Computed values

| compound | symmetry | case | method | remark | result | measured |
|---|---|---|---|---|---|---|
| Hf₂O | Pnnm | - | DFT-r2SCAN | - | volume per atom 15.2 Å^3/atom | - |
| Ba3Ga2Al3 | P63/mmc | (0001) surface | DFT-r2SCAN | - | specific surface energy 0.43 J/m^2 | - |
| NaCaP | F-43m | - | AFQMC on cohesion (against r2SCAN) | - | auxiliary-field quantum Monte Carlo correction to the cohesive energy -0.09 eV/atom | - |
| corundum-type V2O3 | R-3c | - | DFT-r2SCAN | the magnetic order is undecided | largest site-resolved magnetic moment 1.37 μ_B; magnetisation μ_0M 0.00 T | ordered moment 1.2 μB (for V) |
| antiperovskite Sr3SbN | Pm-3m | - | DFT-r2SCAN | - | K_0 50 GPa | - |
| Ba2ZnMoO6 | Fm-3m | (110) surface | DFT-r2SCAN | - | specific surface energy 0.90 J/m^2 | - |
| CdAlSbTe | R3m | - | r2SCAN's harmonic phonons | - | band-gap ZPR (fixed lattice, r2SCAN phonons) -42 meV; phonon-induced bandgap shift ΔE_g at T = 300 K (r2SCAN phonons, no thermal expansion) -127 meV | - |
| K₃PO₄ | Pnma | - | DFT-HSE06 | - | calculated band gap 5.82 eV | - |
| HfTaC2 | R-3m | - | the RPA on the volume (on r2SCAN's orbitals) | - | V_0 (RPA) 11.60 Å^3/atom | - |
| chalcopyrite CuInSe₂ | - | - | DFT-r2SCAN | - | calculated band gap 0.00 eV | band gap 1.0 eV |
| SiClF3 | Cmc21 | - | evGW0 | - | calculated band gap 11.43 eV | - |
| β-MgMoO₄ | C2/m | - | DFT-r2SCAN | - | K_0 94 GPa | - |
| Ta₂NbOs | Fm-3m | - | DFT-r2SCAN | - | crystal density 16.08 g/cm³; formation energy ΔE_cp relative to the most competing phases 3 meV/atom; cohesive energy of the solid 7.98 eV/atom; density of states at the Fermi level 0.45 per eV per atom | - |
| KMgP | P4/nmm | - | AFQMC on cohesion (with the RPA's size correction) | - | E_coh (AFQMC) 2.76 eV/atom; correlation fraction of the cohesive energy (E_coh^corr/E_coh) 42.5 % | - |
| CaWO₄ | P2/c | - | GW (G₀W₀@HSE06) | - | calculated band gap 6.00 eV | - |
| NiCrO₄ | Cmcm | - | DFT-r2SCAN | - | K_0 88 GPa | - |
| NdNi₄Al₆ | P-6m2 | - | DFT-r2SCAN | - | formation energy from the elements -0.60 eV/atom | - |
| Li₆O(AsO₄)Br | F-43m | - | AFQMC on cohesion (against r2SCAN) | - | auxiliary-field quantum Monte Carlo correction to the cohesive energy 0.09 eV/atom | - |
| CoIn₂O₄ | Fd-3m | - | r2SCAN+U | - | shear elastic modulus 61 GPa; Young's modulus (Y) 162 GPa | - |
| monoclinic Ni₃(AsO₄)₂ | - | - | r2SCAN+U | - | formation energy from the elements -1.41 eV/atom | Ni3(AsO4)2 (phase not stated): formation enthalpy -1849.3 kJ/mol (298.15 K) |
| (10-2)-oriented Ca₂P₂Se₆ surface | P2₁/c | - | DFT-r2SCAN | - | specific surface energy 0.26 J/m^2 | - |
| Rb₂Mg₃H₈ | R-3m | - | DFT-r2SCAN | the crystal is unstable | energy required to liberate one H₂ molecule 0.14 eV per molecule | - |
| NaCN₂H | Pbcm | - | r2SCAN+rVV10 | - | net spin moment 0.00 μB per atom | - |
| Cu₃Ru₄O₁₂ | Im-3 | - | DFT-r2SCAN | - | formation energy from the elements -1.02 eV/atom | - |
| Li₂Mg₃Cl₈ | C2/m | - | DFT-HSE06 | - | calculated band gap 6.86 eV | - |
| WMn | Pm-3m | - | DFT-r2SCAN | - | net spin moment 0.68 μB per atom | - |
| Cu9S5 | R-3m | - | DFT-PBEsol | - | crystal density 6.09 g/cm³; formation energy ΔE_cp relative to the most competing phases 75 meV/atom; density of states at the Fermi level 0.32 per eV per atom | Cu9S5 (digenite): density 5.603 g/cm³ |
| Sr2Cu3O5 | Cmmm | - | DFT-r2SCAN | - | K_0 116 GPa | - |
| TiTaC₂ | R-3m | - | DFT-r2SCAN | - | net spin moment 0.00 μB per atom | - |
| La2Ni4AlSi3 | P4mm | - | DFT-r2SCAN | - | shear elastic modulus 50 GPa; Young's modulus (Y) 131 GPa | - |
| Mg2Si | Fm-3m | - | AFQMC on the volume (with the RPA's size correction) | - | AFQMC equilibrium volume 21.13 Å^3/atom; relative AFQMC correction to the equilibrium volume -0.4 %; B_0 (AFQMC) 58 GPa | volume 21.34 Å³/atom (diffraction), bulk modulus 57 GPa |
| Ag2HgGeTeSe3 | P1 | (100) surface | DFT-r2SCAN | perhaps lowered by a distortion | specific surface energy 0.25 J/m^2 | - |